Compound & Space group & Case & measured & Functional & Remark & Result \\
\hline
V6IrGe & Pm-3 & - & - & r²SCAN & - & N(E) within ~0.2 eV of E$_{F}$ 0.959 states/eV per atom \\
triclinic MgHgPb$_{2}$As$_{3}$P & P1, #1 & - & - & GGA-PBEsol & - & lowest ω$_{opt}$(Γ) (< 0 if imaginary) 30.98 cm-1 \\
cubic PbO & Fm$\bar{3}$m, #225 & - & PbO (phase not stated): band gap 2.8 eV & TASK & - & calculated energy band gap 0.24 eV \\
orthorhombic ZrMoS$_{4}$ & Pmmn, #59 & uniaxial strain ε = +2.4% along [100] & - & GFN1-xTB (tight binding) & doubtful: it relaxed to a cell whose proportions differ from the given one's by over 8% & lowest ω$_{opt}$(Γ) (< 0 if imaginary) 24.64 cm-1 \\
CaIn2Se4 & I422 & - & - & GGA-PBEsol & - & formation energy -0.88 eV atom⁻¹ \\
Li2AlGaS3Se & P1 & - & - & r²SCAN & - & effective mass of electrons 0.43 m_e \\
tetragonal Mg$_{2}$PbSe$_{4}$ & I$\bar{4}$2m, #121 & - & - & MS-PBEl & - & formation energy -0.74 eV atom⁻¹ \\
hexagonal Si$_{5}$C & P$\bar{6}$m2, #187 & uniaxial strain ε = -3% along [1$\bar{1}$00] & - & SCAN & - & N(E) within ~0.4 eV of E$_{F}$ 0.110 states/eV per atom \\
trigonal HfZrPtS$_{6}$ & P3m1, #156 & ε$_{biax}$ = +2.25% in the (0001) plane, all other strains zero & - & rVV10 & - & calculated minimum vertical band gap 1.123 eV \\
Ni2CuAl & I-4m2 & - & Ni2CuAl (alloy, Pm-3m): formation enthalpy -155.6 kJ/mol (high-temperature direct reaction calorimetry) & r²SCAN+rVV10 & - & formation energy -0.31 eV atom⁻¹ \\
rhombohedral ordered Ba$_{0.25}$Ca$_{0.75}$Ge$_{2}$ & R32, #155 & - & - & PET-MAD-S 1.6 (machine-learned potential) & - & lowest ω$_{opt}$(Γ) (< 0 if imaginary) -47.59 cm-1 \\
AcSCl & F-43m & +1% biaxial strain in the (111) plane, other dimensions held & - & r²SCAN & - & strain energy E$_{s}$ 2.301 meV per atom; direction-averaged in-plane stress σ$_{ip}$ (positive for tension) 1.229 GPa \\
ZnAl2ZrN4 & Pm & - & - & r²SCAN & - & atomic volume 12.0 Å³/atom \\
cubic MgY$_{3}$C & Pm$\bar{3}$m, #221 & keeping the MgY$_{3}$O lattice & - & HSE & - & calculated energy band gap 0.00 eV \\
cubic LaAu$_{5}$ & F$\bar{4}$3m, #216 & - & - & vdW-DF3-opt1 & - & formation energy -0.51 eV atom⁻¹ \\
orthorhombic Y$_{2}$RuPtZn & Imm2, #44 & - & - & r²SCAN+rVV10 & - & N(E) within ~0.2 eV of E$_{F}$ 0.490 states/eV per atom \\